Task: estimate the SevenNet-l3i5 (machine-learned potential) result for tetragonal Y4CSn2 (space group #139).
Answer: incompressibility 65 GPa

Task: estimate the r2SCAN+rVV10 result for the (010) surface plane of orthorhombic CdHg2S3 (space group #44) (12.4 Å slab).
Answer: electron affinity (EA) 5.0 eV

Q: What does LDA give for a neutral Y-on-Sc antisite defect (YSc) in rhombohedral YScO2 (space group #166) (28-site supercell, all Δμ = 0 relative to the elemental phases) (remark: doubtful: it includes the strain energy of another functional's geometry)?
A: The formation enthalpy is -0.1 eV.

Q: What does PET-OMat-S (machine-learned potential) give for the (110) surface of Mg3AuZn2 (space group P4/mmm) (7.0 Å film)?
A: The γ_surf is 0.7 J/m².

Q: What does PET-OMAD-S (machine-learned potential) give for tetragonal SrMg4 (space group #87)?
A: The atomic volume is 27 Å^3/atom.
Measurements on SrMg4 (P63/mmc) find a volume of 30.15 Å³/atom (diffraction).

Task: estimate the LDA result for a neutral vacant Ca site (VCa) in a sheet of Sr2CaI6 (45 atoms/cell).
Answer: IP 6.4 eV

Q: What does LAK give for vanadium substituting for Y (site 1 of 2) in cubic yttrium sesquioxide (substitution level 1/16)?
A: The net magnetic moment of the simulation cell (spin only) is 2 Bohr magnetons and the maximum site-projected spin moment is 1.871 Bohr magnetons.

Q: What does r2SCAN+SOC give for the (100) surface plane of tetragonal NpRh2Ge2 (space group #139) (4.0 Å slab)?
A: The E_vac − EF is 4.2 eV.

Q: What does HSE06+D3(BJ) give for Ga substituting for Sn (site 1 of 2) in HfSn2PtSe8 (space group P3m1) (1 in 6) (remark: doubtful)?
A: The theoretical largest gap near EF is 0.643 eV.

Q: What does HSE06 give for Ag substituting for Ti in TiCr2 (space group Fd-3m) (25% Ag)?
A: The DOS near EF (about ±0.4 eV) is 0.631 states/eV per atom.

Q: What does r2SCAN give for a neutral B vacancy in SrYBS4 (space group P21/m) (28-atom cell)?
A: The net magnetic moment of the simulation cell (spin only) is 0.926 Bohr magnetons and the maximum site-projected spin moment is 0.215 Bohr magnetons.

Q: What does MACE-MPA-0 (machine-learned potential) give for hexagonal Zr3PdAu2Zn3 (space group #189)?
A: The second-order elastic constant C44 is 51.07 GPa, the Poisson's ratio (Hill) is 0.365, the longitudinal acoustic velocity (polycrystalline average) is 4.073 km/s, the vt (polycrystal) is 1.879 km/s and the elastic Debye temperature θD is 239.8 K.

Task: estimate the r2SCAN+D3(BJ) result for a neutral vacant Br site (VBr) (1-fold site) in tetragonal NbOBr3 (niobium oxide tribromide) (space group #113) (40 atoms/cell).
Answer: net magnetic moment of the simulation cell (spin only) 1 Bohr magnetons and maximum site-projected spin moment 0.248 Bohr magnetons

Task: estimate the HSE06 result for the (110) surface plane of tetragonal Hf2TaRu (space group #123) (11.3 Å slab).
Answer: E_vac − EF 4.3 eV

Task: estimate the PBEsol+DMFT result for trigonal HfMoCN (space group #157).
Answer: largest paramagnetic-state d-shell local moment at long times 0.222 Bohr magnetons and maximum instantaneous local moment of a d shell 1.752 Bohr magnetons

Q: What does HSE06 give for the (001) surface plane of monoclinic NbIr (space group #11) (4.9 Å slab) (remark: doubtful)?
A: The E_vac − EF is 4.3 eV.

Task: estimate the PBEsol result for Ru substituting for Be (RuBe) in cubic BeTe (beryllium telluride) (space group #216) (substitution level 1/27) (remark: doubtful).
Answer: net magnetic moment of the simulation cell (spin only) 0.250 Bohr magnetons and maximum site-projected spin moment 0.132 Bohr magnetons

Task: estimate the HSE06 result for the (100) surface plane of orthorhombic ZnGeO3 (zinc metagermanate) (space group #62) (7.6 Å slab).
Answer: electron affinity (EA) 4.4 eV

Q: What does MS1 give for the (100) surface plane of monoclinic TaNb6Mo2 (space group #12) (9.7 Å slab)?
A: The DOS near EF (about ±0.2 eV) is 0.961 states/eV per atom.

Task: estimate the AM05 result for neutral interstitial Ag (Ag_i) in orthorhombic Sr5Ag3 (space group #69) (32 atoms/cell).
Answer: DOS near EF (about ±0.4 eV) 0.660 states/eV per atom

Q: What does r2SCAN give for Se substituting for P (SeP) (site 1 of 2) in orthorhombic ordered InP0.75Sb0.25 (space group #25) (substitution level 1/12)?
A: The theoretical gap between the highest occupied and lowest unoccupied levels is 0.000 eV.

Task: estimate the PET-OMat-S (machine-learned potential) result for a neutral P vacancy (site 6 of 6) in In7AlP6As2 (space group R3m) (48-atom cell, from the pure elements).
Answer: formation enthalpy 2.1 eV

Q: What does r2SCAN give for Ca5MgGa2 (space group Fmmm)?
A: The DOS near EF (about ±0.4 eV) is 0.830 states/eV per atom.

Task: estimate the HSEsol result for N substituting for O (NO) (site 2 of 3) in orthorhombic Ca3MgO4 (space group #47) (substitution level 1/16).
Answer: theoretical largest gap near EF 2.308 eV, theoretical gap between the highest occupied and lowest unoccupied levels 2.204 eV, net magnetic moment of the simulation cell (spin only) 1 Bohr magnetons and maximum site-projected spin moment 0.804 Bohr magnetons

Task: estimate the HSE06 result for a neutral La vacancy (site 2 of 5) in MgLa14Bi (space group P4/mmm) (32-atom cell, from the pure elements) (remark: doubtful: it includes the strain energy of another functional's geometry).
Answer: formation enthalpy 1.4 eV

Q: What does PET-OMat-S (machine-learned potential) give for trigonal CoNiAl3 (space group #156)?
A: The atomic volume is 14 Å^3/atom.

Q: What does HSE06 give for the (10-11) surface of KSnF3 (space group R-3) (10.7 Å film)?
A: The IP is 5.8 eV.

Task: estimate the LDA result for a sheet of hexagonal ZrSe2 (zirconium(IV) selenide) (space group #186) (1 ML).
Answer: electron affinity (EA) 5.4 eV
As measured, ZrSe2 (P-3m1) has an electron affinity of 5.02 eV ((001) face, photoemission threshold minus known band gap).

Task: estimate the r2SCAN result for the (001) surface plane of tetragonal Nb4CrN5 (space group #87) (4.3 Å slab).
Answer: γ_surf 1.3 J/m²

Q: What does PBEsol give for trigonal ordered Zr0.5Ti1.5CSe (space group #156)?
A: The second-order elastic constant C33 is 330.1 GPa, the second-order elastic constant C44 is 150.9 GPa and the Poisson's ratio (Hill) is 0.208.

Task: estimate the LDA result for a (11-20) film of BaAlSnH (about 11 Å thick (on the ordered crystal's own axes), with I for the outermost H).
Answer: IP 4.4 eV

Q: What does r2SCAN+SOC give for the (11-20) surface of Mo2C (space group R-3m) (10.4 Å film)?
A: The DOS near EF (about ±0.2 eV) is 0.793 states/eV per atom.